Computed values

Task: estimate the r²SCAN+D3(BJ) result for CO2 (space group #136) (pressurized to 1 GPa).
Answer: atomic volume 12.9 Å3/atom
As measured, CO2 (Pa-3) at ambient pressure has a volume of 14.82 Å³/atom (150 K, diffraction).

Task: estimate the r2SCAN result for Au9Fe7 (space group #139) (remark: not the ground state).
Answer: atomic volume 15.6 Å3/atom